Simulation summary

When beta-LiAl [Fd-3m] is calculated with DFT-PBE, the average DOS within approximately ±0.2 eV of the Fermi level is 0.179 states/eV per atom and the average v_F is 5.534 10⁵ m/s.

When Fe2 Mn1 Ni5 Pt4 [P4mm] is calculated with PET-OMat-S (machine-learned potential), the V/N is 12.8 Å3/atom.

We ran DFT-PBEsol on 4H diamond (C) [P6_3/mmc] and found that its B_0 is 452 GPa. In experiments on C (diamond, Fd-3m), the bulk modulus is 442 GPa (isothermal).

When Mo1 Te4 W1 [P2_1/m] is calculated with DFT-r2SCAN, the average DOS within approximately ±0.4 eV of the Fermi level is 0.287 states/eV per atom.

When Pb2FeNb6O18 [R3] is calculated with PBE+U, the magnetic moment per atom is 0.15 μB/atom.

We ran DFT-PBEsol on Al1 As1 B1 Sb1 [Pmm2] (remark: without LO-TO splitting) and found that its ω_max(Γ) is 562 1/cm.

We ran DFT-PBEsol on simple cubic Sb and found that its V/N is 29.0 Å3/atom. Experiment gives Sb (Pm-3m) a volume of 31.55 Å³/atom (diffraction).

When Ag1 Al1 Li2 N2 [Pmn2_1] (external pressure of 3 GPa) is calculated with DFT-PBE, the lattice constant a is 3.191 Å, the cell length b is 8.177 Å, the lattice parameter c is 4.796 Å, the mass density is 4.692 g/cc, the average nearest-neighbor distance ⟨d_NN⟩ is 1.978 Å and the shortest bond length from Ag to its first coordination sphere is 2.330 Å.

When As1 B1 Ca1 [C2/m] (-3.6% isotropic strain within the (001) plane) is calculated with DFT-PBEsol, the V/N is 19.9 Å3/atom.

We ran PET-OMat-S (machine-learned potential) on In3Ga2AlP6 [P3m1] and found that its modulus of rigidity (Hill average) is 37.38 GPa, its Young's modulus (Voigt–Reuss–Hill average) is 94.48 GPa, its elastic constant C11 is 118.0 GPa, its elastic constant C12 is 45.09 GPa, its elastic constant C13 is 32.78 GPa and its elastic constant C33 is 143.2 GPa.

When Cd1 Mg1 Se2 [R3m] (+1% isotropic strain within the (10-10) plane) is calculated with DFT-r2SCAN, the minimum optical phonon frequency ω_min at the Γ point (imaginary modes negative) is 45.39 1/cm, the ⟨ε_∞⟩ is 5.217 and the directionally averaged long-wavelength refractive index is 2.284.

We ran PET-MAD-S 1.6 (machine-learned potential) on Cs2 Ge3 O9 Ti1 [P6_3/m] (+0.75% isotropic strain within the (0001) plane) and found that its V/N is 15.9 Å3/atom. Experiment gives unstrained Cs2 Ge3 O9 Ti1 (P63/m) a volume of 15.46 Å³/atom (diffraction).